Simulation summary

When Co6NbTi (P-6m2) is calculated with PBEsol (remark: doubtful: the average over energy may be far from the value at the Fermi level itself, and can even change the other way), the density of states N(E) averaged over approximately E_F ± 0.4 eV is 1.353 states/eV per atom.

When Ag2Cd2Cu2GeSe8Sn (C2) is calculated with vdW-DF-cx (remark: doubtful: it includes the strain energy of another functional's geometry), the E_f is -0.22 eV/atom.

We ran AM05 on the (11-20) surface of CoCu3Ni (R3m) (5.0 Å film) and found that its work function φ is 4.20 eV.

We ran HSE06 on the (10-10) surface of ZrRhGa (P-62m) (12.5 Å film) (remark: doubtful: it includes the strain energy of another functional's geometry) and found that its surface energy per unit area is 2.11 J m-2.

We ran r²SCAN+D3(BJ) on a Ga_Pd center in Nb2PdS4Se2 (C2/m) (1 in 5) and found that its substitutional energy is 0.44 eV.

When a Cd_Zn center (next to 2 Pt and 1 Zn) in PtY2Zn3 (Pmm2) (1 in 24) is calculated with vdW-DF3-opt1, the density of states N(E) averaged over approximately E_F ± 0.4 eV is 0.647 states/eV per atom.

When a neutral Ca_Sr center in CaSiSr (P31m) (27-atom cell, from the pure elements) is calculated with GAM (remark: doubtful: it includes the strain energy of another functional's geometry), the ΔE_f is -0.08 eV.

In the lab, Fe (bcc ferrite (α)) shows a saturation moment per atom of 2.22 μB. When A15 iron is calculated with PBEsol, the total magnetic moment per atom is 2.04 μ_B/atom.

We ran PBEsol on the (110) surface of CoO3Rb2 (Cmce) (7.8 Å film) (remark: not the ground state) and found that its largest local spin magnetic moment μ_spin is 2.323 μ_B.

When Hf3Ni2Ti2Zr (I4mm) is calculated with optB88-vdW (remark: doubtful: it includes the strain energy of another functional's geometry), the E_mix (ref. Hf2TiNi and Zr2TiNi, both P4/mmm) is -0.525 meV/atom.

When the (100) surface of IrRuSi2Sr (I-4m2) (12.5 Å film) is calculated with HSEsol, the work function φ is 3.99 eV.

When a nanosheet of GeSbTe3 is calculated with HSE06 (remark: doubtful), the work function φ is 5.01 eV.

We ran GW (G₀W₀@HSE06) on Ba2Br3ClH2 (Pm) and found that its calculated band-gap energy is 7.29 eV.

We ran r²SCAN+SOC on HfMoSi2Zr (Cmmm) and found that its E_f is -0.83 eV/atom.

Experiment gives CdGeSe4Tl2 (I-42m) a = 8.014, c = 6.723 Å (powder X-ray diffraction) and a density of 6.995 g/cm³ (tetragonal, calculated from X-ray lattice parameters). When CdGeSe4Tl2 (I-42m) is calculated with HSE06, the a-axis length is 8.154 Å, the cell parameter along the c axis is 6.805 Å, the density is 6.678 g/cc, the nearest-neighbor distance averaged over all atoms is 2.670 Å and the average distance from Tl to its 10 nearest neighbors is 3.483 Å.

We ran mBEEF on a neutral V_Te center in Cu2Te (cuprous telluride) (C2/m) (24-atom cell, Te-rich) (remark: doubtful: it includes the strain energy of another functional's geometry) and found that its ΔE_f is 1.46 eV.